First-principles data

AgMg2InSe4 (Pmn21), temperature: 300 by Boltzmann equation in r2SCAN → mean lattice thermal conductivity at 300 K by the Boltzmann equation in r2SCAN 1.98 W/(m K), lattice thermal conductivity in r2SCAN at 300 K in the worst direction 1.75 W/(m K), ratio of the best direction's lattice thermal conductivity to the worst's at 300 K by the Boltzmann equation in r2SCAN 1.25, mean width of the phonons, as a share of their frequency, at 300 K by the Boltzmann equation in r2SCAN 1.99 %, share of the lattice thermal conductivity that is tunnelling between modes at 300 K by the Boltzmann equation in r2SCAN 5.06 %
Sr3Sn2O7 (Cmc21), temperature: 300 by Boltzmann equation in r2SCAN → mean lattice thermal conductivity at 300 K by the Boltzmann equation in r2SCAN 2.50 W/(m K), lattice thermal conductivity in its worst direction at 300 K by the Boltzmann equation in r2SCAN 2.09 W/(m K), ratio of the best direction's lattice thermal conductivity to the worst's at 300 K by the Boltzmann equation in r2SCAN 1.38, mean width of the phonons, as a share of their frequency, in r2SCAN at 300 K 3.6 %, share of the lattice thermal conductivity that is tunnelling between modes in r2SCAN at 300 K 22.66 %
LaMoO4 (P2_1/c), temperature: 300 by Boltzmann equation in r2SCAN → mean lattice thermal conductivity at 300 K by the Boltzmann equation in r2SCAN 3.45 W/(m K), lattice thermal conductivity in r2SCAN at 300 K in the worst direction 2.70 W/(m K), ratio of the best direction's lattice thermal conductivity to the worst's at 300 K by the Boltzmann equation in r2SCAN 1.63, mean width of the phonons, as a share of their frequency, at 300 K by the Boltzmann equation in r2SCAN 2.25 %, share of the lattice thermal conductivity that is tunnelling between modes at 300 K by the Boltzmann equation in r2SCAN 6.47 %
CsTlCaO3 (C2/c), temperature: 300 by Boltzmann equation in r2SCAN → mean lattice thermal conductivity at 300 K by the Boltzmann equation in r2SCAN 3.54 W/(m K), lattice thermal conductivity in r2SCAN at 300 K in the worst direction 3.38 W/(m K), ratio of the best direction's lattice thermal conductivity to the worst's at 300 K by the Boltzmann equation in r2SCAN 1.15, mean width of the phonons, as a share of their frequency, at 300 K by the Boltzmann equation in r2SCAN 3.06 %, share of the lattice thermal conductivity that is tunnelling between modes at 300 K by the Boltzmann equation in r2SCAN 7.40 %
InAsSe (C2/m), temperature: 300, grain: 20 by Boltzmann equation in r2SCAN+rVV10 → mean lattice thermal conductivity at 300 K by the Boltzmann equation in r2SCAN 4.36 W/(m K), lattice thermal conductivity in its worst direction at 300 K by the Boltzmann equation in r2SCAN 1.08 W/(m K), ratio of the best direction's lattice thermal conductivity to the worst's at 300 K by the Boltzmann equation in r2SCAN 7.60, mean width of the phonons, as a share of their frequency, at 300 K by the Boltzmann equation in r2SCAN 1.28 %, share of the lattice thermal conductivity that is tunnelling between modes at 300 K by the Boltzmann equation in r2SCAN 1.20 %, mean lattice thermal conductivity in r2SCAN with dispersion forces at 300 K in grains of 20 nm 1.729 W/(m K)
chalcopyrite CuGaS2, temperature: 300 by Boltzmann equation in r2SCAN+rVV10 → mean lattice thermal conductivity at 300 K by the Boltzmann equation in r2SCAN 12.51 W/(m K), lattice thermal conductivity in its worst direction at 300 K by the Boltzmann equation in r2SCAN 12.04 W/(m K), ratio of the best direction's lattice thermal conductivity to the worst's at 300 K by the Boltzmann equation in r2SCAN 1.12, mean width of the phonons, as a share of their frequency, at 300 K by the Boltzmann equation in r2SCAN 2.24 %, share of the lattice thermal conductivity that is tunnelling between modes at 300 K by the Boltzmann equation in r2SCAN 1.33 %; vs lab value: thermal conductivity 9.3 W/(m K) (295 K)
chalcopyrite CuGaSe2 (I-42d), temperature: 300 by Boltzmann equation in r2SCAN → mean lattice thermal conductivity at 300 K by the Boltzmann equation in r2SCAN 8.25 W/(m K), lattice thermal conductivity in its worst direction at 300 K by the Boltzmann equation in r2SCAN 8.02 W/(m K), ratio of the best direction's lattice thermal conductivity to the worst's at 300 K by the Boltzmann equation in r2SCAN 1.09, mean width of the phonons, as a share of their frequency, at 300 K by the Boltzmann equation in r2SCAN 1.68 %, share of the lattice thermal conductivity that is tunnelling between modes at 300 K by the Boltzmann equation in r2SCAN 1.63 %
CuMgInTe3 (C2221), temperature: 300 by Boltzmann equation in r2SCAN → mean lattice thermal conductivity at 300 K by the Boltzmann equation in r2SCAN 6.40 W/(m K), lattice thermal conductivity in its worst direction at 300 K by the Boltzmann equation in r2SCAN 5.31 W/(m K), ratio of the best direction's lattice thermal conductivity to the worst's at 300 K by the Boltzmann equation in r2SCAN 1.35, mean width of the phonons, as a share of their frequency, at 300 K by the Boltzmann equation in r2SCAN 1.38 %, share of the lattice thermal conductivity that is tunnelling between modes at 300 K by the Boltzmann equation in r2SCAN 1.60 %